DFT results

MgCdHg3S5 (100) surface (space group Imm2), thickness t = 4.1 Å | r²SCAN | ionization energy 5.96 eV
BiSbSe3, neutral bismuth vacancy defect in a sheet, 20-atom supercell | DFT-LDA (remark: doubtful: the moment doesn't fit the electron count, so bands are partly filled on this k-mesh) | net μ_spin per cell 0.776 μB | largest atomic spin magnetic moment 0.184 μB
Al4ZrTiO10 (space group Amm2) | r²SCAN | theoretical density 3.969 g/cm^3 | average distance from each atom to its closest neighbor 1.865 Å | cell parameter a 9.995 Å | length of lattice vector b 3.607 Å | lattice parameter c 9.447 Å | mean Ti–neighbor distance (6 nearest neighbors) 1.980 Å
ZrTiN2 (space group C2/m) | GGA-PBEsol | density of electronic states g(E) within roughly 0.4 eV on either side of the Fermi level 0.397 states/eV per atom
HfMoN2 (space group P-6) | GGA-PBEsol (remark: doubtful: it includes the strain energy of another functional's geometry) | enthalpy of formation -1.22 eV per atom
1T-HfS2 (space group P-3m1), two-dimensional structure, 4-layer | PBE+D3(BJ) | average distance from each atom to its closest neighbor 2.543 Å | height difference Δz between the highest and lowest atoms 20.21 Å | mean spacing of neighbouring layers 5.763 Å
stishovite (SiO2), (110) surface plane, thickness t = 14.8 Å | r²SCAN | surface energy 1.43 J/m^2; vs experiment: SiO2 (phase not stated): mean surface energy = 0.287 J/m²
tetragonal rutile SnO2 (001) surface, thickness t = 9.7 Å | GGA-PBE | conduction band minimum below the vacuum level 6.03 eV; vs experiment: SnO2 (rutile, P42/mnm): electron affinity = 4.5 eV (approximate, from conduction band minimum versus vacuum)
Si3Sn (space group P-4m2), neutral lithium at an interstitial site, +1.6% biaxial strain in the (001) plane, 32-atom supercell | GGA-PBE | displacement d_max of the most displaced host atom 0.043 Å
wurtzite GaN (space group P63mc), (10-10) surface, 8.3 Å film | GGA-PBE | calculated minimum direct band gap 1.665 eV; vs experiment: bulk GaN (hexagonal, P63mc): band gap = 3.5 eV (0 K)
vacancy-ordered double perovskite Cs2PtBr6 (space group Fm-3m), substitutional indium impurity at the platinum site, 1/4 substitution | r²SCAN | cell parameter a 10.81 Å | average bond length at the dopant site (6 nearest neighbors) 2.698 Å | change in cell volume per atom 0.232 %
2H-WSe2 (space group P63/mmc), substitutional arsenic impurity at the selenium site, 1/16 substitution | DFT-LDA (remark: doubtful: it includes the strain energy of another functional's geometry) | substitutional energy 1.55 eV
cubic GaAs (110) surface, thickness t = 8.2 Å | HSE06@PBE | ionization energy 5.32 eV; vs experiment: ionisation energy = 5.56 eV ((110) face)
argutite (GeO2), (100) surface plane, thickness t = 13.3 Å | rSCAN (remark: doubtful: it includes the strain energy of another functional's geometry) | surface energy 1.24 J/m^2
AuAgAl (11-20) surface (space group R3m), thickness t = 5.9 Å | RPBE | WF 4.13 eV
In2GaAl3N6 (space group Cm), substitutional zirconium impurity at the indium site (site 1 of 2), 1/6 substitution | DFT-LDA (remark: doubtful: it includes the strain energy of another functional's geometry) | substitutional energy -1.92 eV
Hf2Pd (space group I4/mmm), neutral hafnium vacancy defect, 27-atom supercell | r²SCAN | average nearest-neighbor outward relaxation at the defect site 0.019 Å | displacement d_max of the most displaced host atom 0.185 Å
AgInTe2 (space group R-3m), substitutional mercury impurity at the indium site, 1/7 substitution | GGA-PBEsol | density of electronic states g(E) within roughly 0.4 eV on either side of the Fermi level 0.484 states/eV per atom
MoAlB MAB phase (space group Cmcm) | r²SCAN | density of electronic states g(E) within roughly 0.4 eV on either side of the Fermi level 0.203 states/eV per atom
InGaS2 (space group R3m), substitutional lead impurity at the indium site, 1/7 substitution | PBE+D3(BJ) | substitutional energy 1.62 eV
WTaS2Se2 (space group P-6m2), neutral selenium on the sulfur site, 24-atom supercell | PBE+D3(BJ) | density of electronic states g(E) within roughly 0.4 eV on either side of the Fermi level 0.364 states/eV per atom
In4Al3GaP6As2 (space group Pm) | MACE-MPA-0+D3(BJ) (machine-learned potential) | enthalpy of formation -0.30 eV per atom
Na2Mg2SbAs (space group Pmma), Te substituting for Sb, 1 in 4 | r²SCAN (remark: doubtful: it includes the strain energy of another functional's geometry) | substitutional energy 0.36 eV
Ba2MnMoO6 (space group Fm-3m) | GGA-PBEsol (remark: doubtful: the moment doesn't fit the electron count, so bands are partly filled on this k-mesh) | largest atomic spin magnetic moment 3.544 μB; vs experiment: ordered moment = 3.87 μB (for Mn, 1.5 K, neutron powder diffraction)
InGaPSb (space group Pm), substitutional lead impurity at the indium site (site 1 of 2), 1/8 substitution | MS2 (remark: doubtful: it includes the strain energy of another functional's geometry) | substitutional energy 1.03 eV
PdPtSbSn (space group P3m1), (11-20) surface, 8.2 Å film | GGA-PBEsol | average distance from each atom to its closest neighbor 2.650 Å | film thickness (nucleus to nucleus) 6.437 Å | min. internuclear distance 2.606 Å
TaSiC2 (11-20) surface (space group P3m1), thickness t = 6.4 Å | r²SCAN | calculated minimum direct band gap 0.391 eV
Ru3PtO8 (space group Cmmm) | GGA-PBEsol | bulk elastic modulus 278 GPa
MoCoSi (space group F-43m), substitutional vanadium impurity at the molybdenum site, 1/8 substitution | GGA-PBEsol (remark: doubtful) | density of electronic states g(E) within roughly 0.4 eV on either side of the Fermi level 0.989 states/eV per atom | spin polarisation of the electronic states near the Fermi level 21.91 %
wurtzite InSb (10-10) surface, thickness t = 12.0 Å | GGA-PBEsol | conduction band minimum below the vacuum level 3.99 eV; vs experiment: InSb (F-43m): electron affinity = 4.59 eV (300 K)
Hf3Se5S, two-dimensional structure | GGA-PBE | enthalpy of formation -1.39 eV per atom
corundum-type Ga2O3, neutral oxygen vacancy defect, supercell of 40 atoms, under gallium-rich conditions | PBE+D3 (remark: doubtful: it includes the strain energy of another functional's geometry) | ΔE_f 1.42 eV